First-principles data

indium(II) telluride (Fm-3m)
functional: HSE06, corrected for spin-orbit coupling
formation energy per atom: -0.34 eV/atom
experiment: InTe (I4/mcm): formation enthalpy = -71.2 kJ/mol (298.15 K, direct synthesis in a calorimetric bomb)

SmCrO3 (Pnma)
functional: r²SCAN+U
formation energy per atom: -3.20 eV/atom

KCu₄AsS₄ (P2₁)
functional: r²SCAN+rVV10
a-axis length: 6.449 Å
cell parameter along the b axis: 6.333 Å
c lattice constant: 9.495 Å
interaxial angle β: 102.55 degrees

Sn₂Ta₂O₇ (Fd-3m)
functional: revPBE+D3
formation energy per atom: -2.13 eV/atom

BaCuSF (P4/nmm)
functional: r²SCAN+rVV10
cohesive energy: 4.90 eV/atom

La₄Cu₆MnS₁₀ (P-1)
functional: HSEsol
formation energy per atom: -1.47 eV/atom

rock-salt europium(II) selenide
functional: DFT (r2SCAN)
remark: without LO-TO splitting
top zone-centre optical mode: 134 cm-1
experiment: zone-centre TO phonon = 127 cm⁻¹ (face centered cubic)

Gd(NO₃)(OH)₂ (P2₁)
functional: PBE+D3
a-axis length: 6.353 Å
cell parameter along the b axis: 3.739 Å
c lattice constant: 7.730 Å
interaxial angle β: 96.42 degrees

Heusler Pd₂MnSn
functional: BEEF-vdW
total magnetic moment per atom: 1.07 Bohr magnetons per atom
experiment: saturation moment per atom = 1.058 μB (saturation magnetisation)

LiAl(PO4)(OH) (P-1)
functional: HSEsol
mean atomic volume: 8.8 Å³ per atom
experiment: volume = 8.90 Å³/atom (diffraction)

fluorite calcium difluoride
functional: optB86b-vdW
zone-center TO phonon frequency: 253 cm-1
experiment: zone-centre TO phonon = 258 cm⁻¹ (fluorite, far-IR reflectance)

CdI2-type VCl2 (P-3m1)
functional: r²SCAN+D4
formation energy per atom: -1.76 eV/atom
experiment: formation enthalpy = -452 kJ/mol (298 K)

CsCl-type thallous iodide (Pm-3m)
functional: B3LYP
mean atomic volume: 42.6 Å³ per atom
experiment: volume = 36.99 Å³/atom (diffraction)

eta-TiNi₃
functional: DFT (r2SCAN)
mean atomic volume: 11.4 Å³ per atom
experiment: volume = 11.67 Å³/atom (diffraction)

rock-salt manganese monoxide
functional: DFT-LDA
remark: without LO-TO splitting
top zone-centre optical mode: 300 cm-1
experiment: highest zone-centre phonon = 267 cm⁻¹ (295 K, infrared reflectivity)

willemite (zinc orthosilicate)
functional: r²SCAN+rVV10
a-axis length: 13.901 Å
c lattice constant: 9.269 Å
experiment: a = 13.94, c = 9.309 Å (willemite (phenacite type), 298 K, X-ray diffraction)

trimanganese tetroxide (I4₁/amd)
functional: r²SCAN+U, Reuss's bound at 300 K
bulk modulus K: 133 GPa
experiment: bulk modulus = 137 GPa (hausmannite, powder, isothermal, pressure derivative assumed 4, static compression)

K₂CuNbS₄ (Fddd)
functional: vdW-DF3-opt2
a-axis length: 5.533 Å
cell parameter along the b axis: 12.894 Å
c lattice constant: 22.698 Å
experiment: a = 5.585, b = 13.132, c = 23.126 Å (diffraction, on the paper's own axes)

Bi12GeO20 (I23)
functional: AM05
rigidity modulus μ of the isotropic aggregate: 30.8 GPa
E_iso: 77.6 GPa
isotropic Poisson's ratio: 0.258
elastic stiffness c11: 112 GPa
elastic stiffness c12: 24.2 GPa
elastic stiffness c13: 24.2 GPa
experiment: shear modulus = 32 GPa, Young's modulus = 82 GPa, Poisson's ratio = 0.28, C11 = 128 GPa (point group 23, single crystal), C12 = 30.5 GPa (single crystal, 300 K)

diamond-cubic germanium (Fd-3m)
functional: HSE06+D3
optical dielectric constant: 14.8
experiment: electronic permittivity = 16 (cubic)

La₁₀OSe₁₄ (I4₁/acd)
functional: optB86b-vdW
mean atomic volume: 26.5 Å³ per atom
experiment: volume = 26.70 Å³/atom (293 K, diffraction)

yttrium iron garnet (Ia-3d), based on the r²SCAN + U crystal structure
functional: hybrid DFT (HSE06)
remark: on the structure from r²SCAN+U
optical dielectric constant: 4.60
experiment: electronic permittivity = 4.84 (garnet)

OsAl₂ (I4/mmm)
functional: PBE0
calculated bandgap energy: 1.63 eV

uraninite (uranium(IV) oxide)
functional: PET-OMat (a learned potential that was trained on PBE), at its own relaxed structure and not DFT's
mean atomic volume: 13.3 Å³ per atom
experiment: volume = 13.63 Å³/atom (diffraction)

monoclinic CaSi₂O₅
functional: hybrid DFT (HSE06)
calculated minimum direct energy gap: 7.18 eV

Pb₂VO₂(SeO₃)₂Cl (P2₁)
functional: optB88-vdW
calculated bandgap energy: 1.41 eV
experiment: Pb2VO2(SeO3)2Cl (monoclinic): band gap = 2.41 eV

delafossite copper(I) gallium oxide
functional: r²SCAN+rVV10
remark: the highest of several in any direction
longitudinal-optical (LO) phonon frequency at the Brillouin zone center: 764 cm-1

lithium metagermanate (Cmc2₁)
functional: vdW-DF-cx
elastic stiffness c33: 124 GPa
elastic stiffness c44: 50.8 GPa
elastic stiffness c66: 34.5 GPa

Ba₄Ru₃O₁₀ (Cmce)
functional: rev-vdW-DF2
m_spin(Ru): 0.72 Bohr magnetons
experiment: ordered moment = 1 μB (for Ru, roughly, the largest, on the Ru at the trimers' ends)

C14 TiCr₂
functional: optB88-vdW
mean atomic volume: 13.3 Å³ per atom
experiment: volume = 14.05 Å³/atom (diffraction)

K₃CdB₅O₁₀ (P2₁/c), geometry optimized with r2SCAN
functional: G₀W₀@PBE
calculated bandgap energy: 6.81 eV

tetragonal cerium dicarbide (I4/mmm)
functional: PBE0
formation energy per atom: -0.25 eV/atom
experiment: formation enthalpy = -97.1 kJ/mol (tetragonal, 298 K)